TiTaGaC (P-3m1), +1.5% biaxial strain in the (0001) plane by HISS → theoretical VBM–CBM gap 0.00 eV
Hf2SiGeO8 (C222) by SevenNet-l3i5+D3(BJ) (machine-learned potential) → polycrystalline shear modulus in the Voigt-Reuss-Hill approximation 61.40 GPa, Young's modulus (Voigt–Reuss–Hill average) 167.1 GPa, polycrystalline Poisson's ratio ν (Hill average) 0.360, longitudinal wave velocity of the polycrystalline aggregate 6.422 km/s, speed of sound (shear waves, polycrystal) 3.000 km/s, Debye temperature (elastic) 440.7 K
Br (Fmmm, #69), at 2 GPa by SevenNet-0+D3(BJ) (machine-learned potential) (remark: doubtful: it relaxed to a cell whose proportions differ from the given one's by over 8%; without LO-TO splitting) → maximum zone-center phonon frequency (no LO-TO splitting) 300 cm-1; vs measured: Br (Cmce) at ambient pressure: highest zone-centre phonon 301 cm⁻¹ (Raman spectroscopy)
Cu₂CoSiSe₄ (I-42m, #121) by SevenNet-l3i5 (machine-learned potential) → volume per atom 21.2 A^3/atom
ZnCd₂C₃N₆ (C2/m, #12), at 16 GPa by hybrid DFT (HSE06) → volume per atom 10.7 A^3/atom
K₂Li₂TiSe₄ (C2/m, #12) by r2SCAN+D3(BJ)-ATM → ΔEf -1.40 eV/atom
YAuSi (P-62m, #189) by PET-OMat-S (machine-learned potential) → compression modulus 97 GPa
MoBr3 (R-3c) by PBEsol+SOC (remark: not the ground state; doubtful: a missing or small moment may come from starting with too little spin, or none) → magnetic moment per atom 0.09 μB per atom
ordered In₀.₈Ga₀.₂P₀.₈As₀.₂ (I-4m2, #119) by r2SCAN+D3(BJ)-ATM → electron band mass 0.07 m₀
Nb₂Ga₅Pd (C222, #21) by r2SCAN+SOC → density of states within about 0.4 eV of the Fermi energy 0.478 states/eV per atom, mixing energy relative to NbPd₃ and NbGa₃ in the I4/mmm structure 15.58 meV/atom
beta-GaSe, [1-100] axis strained uniaxially by -0.75% by r2SCAN+D3(BJ) → wavenumber of the lowest-lying optical phonon at the Brillouin zone centre (negative if imaginary) 17.68 cm-1
TiN (P6₃/mmc, #194) by TPSS → density of states within about 0.2 eV of the Fermi energy 0.506 states/eV per atom, average Fermi velocity 4.723 10⁵ m/s, energy difference ΔE vs. the rock salt (B1) structure 172.6 meV/atom
Mg3Y3Zn2Al (P-62m) by MS0 → density of states within about 0.2 eV of the Fermi energy 0.534 states/eV per atom
Cs₂MgI₂Br₂ (I4/mmm, #139) by r2SCAN+D3(BJ)-ATM → ΔEf -1.95 eV/atom
NaBO₂ (Cmc2₁, #36), [010] axis strained uniaxially by -3% by DD-RSH-CAM → theoretical minimum direct band gap 9.303 eV
RbBaBO₃ (C2/m, #12) by SevenNet-0 (machine-learned potential) (remark: without LO-TO splitting) → maximum zone-center phonon frequency (no LO-TO splitting) 1189 cm-1
cubic pyrochlore Ca₂Ta₂O₇ by PET-OMat-S (machine-learned potential) → volume per atom 13.3 A^3/atom; vs measured: volume 12.67 Å³/atom (diffraction)
ordered Ba₀.₅Sr₀.₅ICl (R3m, #160) by DFT-LDA → mh* (harmonic average over directions) 1.056 m₀
rutile-type ZrO₂ (P4₂/mnm, #136), (001) biaxial strain, ε = +3% by DFT (r2SCAN) → lattice strain perpendicular to the (001) planes -1.718 %
CaRhNiSi₂ (I-4m2, #119) by hybrid DFT (HSE06) → elastic constant C33 194.0 GPa, elastic constant C44 83.30 GPa, polycrystalline Poisson's ratio ν (Hill average) 0.275, longitudinal wave velocity of the polycrystalline aggregate 6.195 km/s, speed of sound (shear waves, polycrystal) 3.453 km/s, Debye temperature (elastic) 456.7 K
V₂Al (Cmcm, #63), at 6 GPa by DFT (PBEsol) → density of states within about 0.2 eV of the Fermi energy 0.873 states/eV per atom
TiTaMoRh (F-43m) by DFT (r2SCAN) → volume per atom 15.6 A^3/atom
β-NiAl, shear strain of +3% between the [110] and [001] directions by MS-PBEl → density of states within about 0.2 eV of the Fermi energy 0.412 states/eV per atom, average Fermi velocity 7.061 10⁵ m/s, ΔE vs. the undeformed cell 4.666 meV/atom, shear stress 4.167 GPa
KAgO₂ (C2/c, #15), (001) biaxial strain, ε = +1.5% by hybrid DFT (HSE06) → theoretical minimum direct band gap 3.214 eV
Ca₃AlN₃ (P4/mmm, #123), [001] axis strained uniaxially by +2% by PET-OMAD-S (machine-learned potential) (remark: without LO-TO splitting) → maximum zone-center phonon frequency (no LO-TO splitting) 917 cm-1
ZnMoN₂ (P6₃/mmc, #194) by PET-MAD-S 1.6 (machine-learned potential) → ΔEf -0.46 eV/atom
Mn₅NiSn₂N₂ (I4/mmm, #139) by SevenNet-l3i5 (machine-learned potential) → Debye temperature (elastic) 414.2 K
ZrNb₃C₂P₂ (P3m1, #156) by hybrid DFT (HSE06) → density of states within about 0.2 eV of the Fermi energy 0.212 states/eV per atom
Zr₂TiNb₆ (Fmmm, #69), at 3 GPa by DFT (PBEsol) → wavenumber of the lowest-lying optical phonon at the Brillouin zone centre (negative if imaginary) 98.29 cm-1
CsIrTe₂ (R-3m, #166), [0001] axis strained uniaxially by +0.75% by r2SCAN+D3(BJ)-ATM → ΔE vs. the undeformed cell 0.275 meV/atom, uniaxial stress (tension positive) 0.385 GPa
IrPtGe (F-43m, #216) by DFT-LDA → density of states within about 0.2 eV of the Fermi energy 0.316 states/eV per atom, average Fermi velocity 9.664 10⁵ m/s
KLi2BN2 (I4/mmm) by DFT (r2SCAN) → ΔEf -0.91 eV/atom